First-principles data

[SevenNet-l3i5 (machine-learned potential)] GaAlP2 [No. 26], under uniaxial strain of +2.4% in the [001] direction: average volume per atom = 21.2 Å³ per atom
[DFT-PBE] HfTi3NbN5 [No. 160], +0.5% isotropic strain within the (0001) plane: average volume per atom = 10.3 Å³ per atom
[DFT-PBE] HfNbC2 [Fmmm]: average volume per atom = 11.8 Å³ per atom
[PBE+rVV10L] WSeTe [No. 156], -3.6% isotropic strain within the (0001) plane: average volume per atom = 21.8 Å³ per atom
[PET-OMat-S (machine-learned potential)] Nb2CN [No. 164], P-3m1 configuration, 8% heteroatomic pairs: average volume per atom = 11.1 Å³ per atom
[rigid-ion Morse (force field)] Zr3TiO8 [No. 115], under 6 GPa (remark: doubtful): average volume per atom = 10.6 Å³ per atom
[DFT (LDA)] Na2CO3 [C2/m], +2.4% biaxial strain in the (001) plane: average volume per atom = 10.9 Å³ per atom [experiment: unstrained Na2CO3 (C2/m): volume 11.56 Å³/atom (295 K, diffraction)]
[DFT (LDA)] NiAuSn8 [C222], +1% biaxial strain in the (001) plane: average volume per atom = 23.2 Å³ per atom